DFT results

Compound & Symmetry & measured & Method & Remark & Magnetic moment [μB/atom] \\
\hline
barringerite (Fe2P) & - & net moment 0.98 μB/atom (by magnetisation measurements, on a single crystal) & rVV10 & - & 0.97 \\
zircon-type YbVO4 & - & - & SCAN & - & 0.17 \\
Gd4GaSbS9 & Aea2 & - & PBE+D3 & - & 0.00 \\
hexagonal FeGe & P6/mmm, No. 191 & FeGe (B20, P213): saturation moment per atom 0.5 μB (bulk, field-saturated helimagnet) & rVV10 & in its own antiferromagnetic order & 0.00 \\
orthorhombic Sr2(VO)3(SeO3)5 & Pnma, No. 62 & - & PBE+D3 & in its own antiferromagnetic order & 0.00 \\
L12 Zr3Al & - & - & OFR2 & - & 0.00 \\
perovskite YTiO3 & - & saturation moment per atom 0.168 μB (orthorhombic GdFeO3-type perovskite, single crystal, 5 K, SQUID magnetometry) & r²SCAN+D3 & - & 0.20 \\
LaFeO3 perovskite & Pnma, No. 62 & saturation moment per atom 0.0088 μB (orthorhombic perovskite, single crystal, in a saturating field, weak ferromagnetic moment of canted antiferromagnet, bulk) & r²SCANh & in its own antiferromagnetic order & 0.00 \\
B19 TiPd & Pmma, No. 51 & - & PBE0 & - & 0.69 \\
monoclinic CrS & - & - & HSEsol & in its own antiferromagnetic order & 0.00 \\
monoclinic Na7Co2O6 & C2/c, No. 15 & - & rev-vdW-DF2 & in its own antiferromagnetic order & 0.00 \\
copper metaborate CuB2O4 & - & - & r²SCAN+rVV10 & - & 0.10 \\
tetragonal La3Si2 & P4/mbm, No. 127 & - & optB88-vdW & - & 0.00 \\
tongbaite (Cr3C2) & - & - & OFR2 & - & 0.00 \\
cubic Eu & Im-3m, No. 229 & - & r²SCAN+rVV10 & in its own antiferromagnetic order & 0.00 \\
double perovskite Ba2NiWO6 & - & - & revTPSS & in its own antiferromagnetic order & 0.00 \\
hexagonal Ce3Al & P63/mmc, No. 194 & - & DFT (r2SCAN) & in its own antiferromagnetic order & 0.00 \\
cubic Eu3Fe5O12 & Ia-3d, No. 230 & saturation moment per atom 0.139 μB (garnet) & revPBE & - & 1.15 \\
CuCrO2 & R-3m & - & revTPSS & in its own antiferromagnetic order & 0.00 \\
orthorhombic EuZnGeS4 & Fddd, No. 70 & - & revPBE+D3 & in its own antiferromagnetic order & 0.00 \\
tetragonal Heusler Rh2FeSn & - & saturation moment per atom 0.925 μB & hybrid DFT (HSE06) & - & 1.07 \\
cubic LaTi2Al20 & Fd-3m, No. 227 & - & DFT (PBEsol) & - & 0.00 \\
monoclinic Tl2CeP2S7 & P21/c, No. 14 & - & MS2 & in its own antiferromagnetic order & 0.00 \\
spinel LiTi2O4 & - & - & rev-vdW-DF2 & - & 0.00 \\
rock-salt EuO & - & saturation moment per atom 3.45 μB & HSEsol & - & 3.50 \\
orthorhombic CeNiC2 & Amm2, No. 38 & - & r²SCANh & - & 0.32 \\
gadolinium orthoferrite (GdFeO3) & - & saturation moment per atom 0.0098 μB (orthoferrite, in a saturating field, weak ferromagnetic moment of canted antiferromagnet) & revPBE & in its own antiferromagnetic order & 0.00 \\
rhombohedral CrF3 & R-3c, No. 167 & - & MS2 & in its own antiferromagnetic order & 0.00 \\
h-YMnO3 & P63cm, No. 185 & YMnO3 (hexagonal, P63cm): saturation moment per atom 0.04 μB (in a saturating field, average per Mn over oxygen-deficient strained film on Al2O3 with coexisting ferromagnetic and antiferromagnetic regions, SQUID magnetometry) & DFT (PBEsol) & in its own antiferromagnetic order & 0.00 \\
B20 CoSi & P213, No. 198 & - & PBE+D3 & - & 0.00 \\
C15 ZrZn2 & Fd-3m, No. 227 & saturation moment per atom 0.04 μB (0 K, sample A) & BLYP & - & 0.26 \\
tetragonal MnGeAs2 & I-42d, No. 122 & - & AM05 & in its own antiferromagnetic order & 0.00 \\